formula	symmetry	functional	remark	formation energy [eV/atom]	experimental value
TiTaO4	C2/m	PBEsol	doubtful	-2.92	-
ZnH₁₂TeO₉	R3	HSE06	-	-1.11	-
Ba₄SrCdN₂Bi₂	Cmmm	AM05	-	-0.86	-
Cd₃S₂Te	Cc	PBEsol	doubtful: it relaxed to a cell whose proportions differ from the given one's by over 8%	-0.52	-
Ta₃V₄	I4/mmm	PBEsol	-	0.03	-
C₅Ge₄Si₇	Pm	r2SCAN	-	0.63	-
Sn₂WMoS₈	P3m1	rev-vdW-DF2	-	-0.51	-
SbSeI	P6₃mc	LDA	-	-0.46	SbSeI (Pnma): formation enthalpy -77.31 kJ/mol (powder, 298 K, electromotive force)
BaGd2Se3	P-3m1	PET-OMat-S (machine-learned potential)	not the ground state	-1.89	-
WTi3S7Te	Pm	SevenNet-0 (machine-learned potential)	doubtful: it includes the strain energy of another functional's geometry	-1.06	-
Na₂TaBiSe₆	R-3	SOGGA	doubtful: it includes the strain energy of another functional's geometry	-0.44	-
Zr2Nb4FeAs2	Amm2	SevenNet-0 (machine-learned potential)	-	-0.42	-
IrCuS₄	Cmmm	r2SCAN+rVV10	-	-0.11	-
ZnTiF₆	Fm-3m	AM05	-	-3.06	-
In₄GaP₃As₂	Cm	PBEsol	-	-0.23	-
Na₂FeSnS₄	Fmm2	PET-OMat-S (machine-learned potential)	-	-0.66	-